{"compound": "BaAuSi", "space_group": "P63/mmc", "system": "(11-24) surface", "method": "DFT (r2SCAN)", "vacuum work function [eV]": 3.0}
{"compound": "(CO2)(SO2F2)", "space_group": "P42cm", "system": "(112) surface", "method": "r2SCAN+rVV10", "surface energy [J/m²]": 0.1}
{"compound": "Zr8C7Te2", "space_group": "P-3m1", "method": "DFT (r2SCAN)", "density ρ [g/cm3]": 6.64, "ΔE vs. competing phases [meV per atom]": 44, "cohesive energy of the solid [eV per atom]": 7.05, "density of states at the Fermi energy [per eV per atom]": 0.21}
{"compound": "BiMgSbO6", "space_group": "P321", "method": "r2SCAN+rVV10", "density ρ [g/cm3]": 6.94, "ΔE vs. competing phases [meV per atom]": 39, "cohesive energy of the solid [eV per atom]": 4.37}
{"compound": "Zr3WC4", "space_group": "P63/mmc", "method": "DFT (r2SCAN)", "bulk modulus B [GPa]": 268}
{"compound": "CuMgZnTe3", "space_group": "No. 12", "method": "r2SCAN+rVV10", "site magnetic moment (max.) [μB]": 0.16, "saturation magnetisation μ_0M_s [T]": 0.00, "absolute spin polarisation at the Fermi level [%]": 0.00, "lowest energy among non-FM spin configurations, referenced to FM [meV per magnetic atom]": -4.1}
{"compound": "ordered Mg0.5Zn0.5TaNbO6", "space_group": "No. 8", "method": "DFT (r2SCAN)", "density ρ [g/cm3]": 6.68, "ΔE vs. competing phases [meV per atom]": 21, "cohesive energy of the solid [eV per atom]": 6.54}
{"compound": "Cd3In3As2PSe3", "space_group": "No. 25", "method": "DFT (r2SCAN)", "net magnetic moment μ [μ_B/atom]": 0.0}
{"compound": "Be2BPN4", "space_group": "No. 7", "method": "DFT (r2SCAN)", "density ρ [g/cm3]": 3.32, "ΔE vs. competing phases [meV per atom]": 31, "cohesive energy of the solid [eV per atom]": 5.73}
{"compound": "YSi3", "space_group": "No. 63", "system": "(041)-oriented surface", "method": "r2SCAN+rVV10", "vacuum work function [eV]": 4.4}
{"compound": "Nb4MoO13", "space_group": "Pmm2", "method": "DFT (r2SCAN)", "formation energy from the elements [eV per atom]": -2.7}
{"compound": "IrOsSbTeSeS", "space_group": "No. 7", "method": "the study of doping limits (r2SCAN+rVV10, against HSE06's band edges)", "Fermi-level limit for hole doping, measured upward from the top of the valence band [eV]": 0.66, "CBM energy minus n-type Fermi-level pinning energy [eV]": -0.44}
{"compound": "Ru2VGe", "space_group": "Fm-3m", "method": "r2SCAN+rVV10", "shear elastic modulus [GPa]": 124, "Young's modulus [GPa]": 321}
{"compound": "LiV6O7", "space_group": "No. 166", "method": "DFT (r2SCAN)", "site magnetic moment (max.) [μB]": 2.07, "saturation magnetisation μ_0M_s [T]": 0.00, "absolute spin polarisation at the Fermi level [%]": 0.00, "lowest energy among non-FM spin configurations, referenced to FM [meV per magnetic atom]": -321}
{"compound": "La3BiS3", "space_group": "No. 198", "method": "r2SCAN+rVV10", "net magnetic moment μ [μ_B/atom]": 0.0}
{"compound": "Cu6InGe", "space_group": "No. 123", "method": "DFT (r2SCAN)", "volume per atom [Å³ per atom]": 13}
{"compound": "IrSiTe", "space_group": "No. 61", "method": "DFT (r2SCAN)", "bulk modulus B [GPa]": 146}
{"compound": "molybdenum(VI) sulfide", "space_group": "No. 11", "system": "(012)-oriented surface", "method": "r2SCAN+rVV10", "surface energy [J/m²]": 0.1}
{"compound": "Lu3Mg2GaGe2O12", "space_group": "No. 142", "method": "DFT (r2SCAN)", "formation energy from the elements [eV per atom]": -2.9}
{"compound": "B2AsP", "space_group": "No. 156", "system": "(10-10)-oriented surface", "method": "r2SCAN+rVV10", "surface energy [J/m²]": 1.6}
{"compound": "NiB36N36", "space_group": "No. 12", "method": "vdW-DF-cx", "formation energy from the elements [eV per atom]": -1.3}
{"compound": "ordered Mg1.5Zn3.5TeO8", "space_group": "No. 20", "method": "DFT (r2SCAN)", "volume per atom [Å³ per atom]": 11}
{"compound": "CdIr2Se4", "space_group": "No. 227", "method": "r2SCAN+rVV10", "calculated band gap [eV]": 0.9}
{"compound": "KY4Th3As6Te2", "space_group": "No. 166", "method": "DFT (r2SCAN)", "density ρ [g/cm3]": 6.66, "ΔE vs. competing phases [meV per atom]": 24, "cohesive energy of the solid [eV per atom]": 5.24, "density of states at the Fermi energy [per eV per atom]": 0.33}
{"compound": "orthorhombic caesium tin bromide", "space_group": "No. 62", "method": "r2SCAN+rVV10", "net magnetic moment μ [μ_B/atom]": 0.0}
{"compound": "KCuHfSe3", "space_group": "No. 11", "method": "hybrid DFT (HSE06)", "calculated direct band gap [eV]": 1.23, "calculated band gap with SOC [eV]": 1.18, "density ρ [g/cm3]": 5.66, "ΔE vs. competing phases [meV per atom]": -28, "experimental value": "band gap = 1.3 eV (powder, diffuse reflectance)"}
{"compound": "HfTiCN", "space_group": "No. 129", "system": "(110)-oriented surface, slab: large", "method": "DFT (r2SCAN)", "DFT-r2SCAN adsorption energy of atomic hydrogen [eV]": -0.04}
{"compound": "Pb2Sc7N6", "space_group": "No. 187", "method": "r2SCAN+rVV10", "calculated band gap [eV]": 0.0}
{"compound": "β-zinc(II) chloride", "space_group": "No. 14", "method": "r2SCAN+rVV10", "formation energy from the elements [eV per atom]": -1.4, "experimental value": "ZnCl2 (phase not stated): formation enthalpy = -415.05 kJ/mol (298.15 K)"}
{"compound": "Sn2GeF6", "space_group": "No. 2", "method": "DFT (r2SCAN)", "formation energy from the elements [eV per atom]": -2.3}
{"compound": "Sc2O2Se", "space_group": "No. 11", "system": "Cr_Sc defect", "method": "the study of a defect (r2SCAN, against HSE06's band edges)", "defect formation energy E_f (EF at midgap, most favorable chemical potentials) [eV]": 1.34}
{"compound": "NiTi4O10", "space_group": "I41/a", "method": "hybrid DFT (HSE06)", "calculated band gap [eV]": 2.4}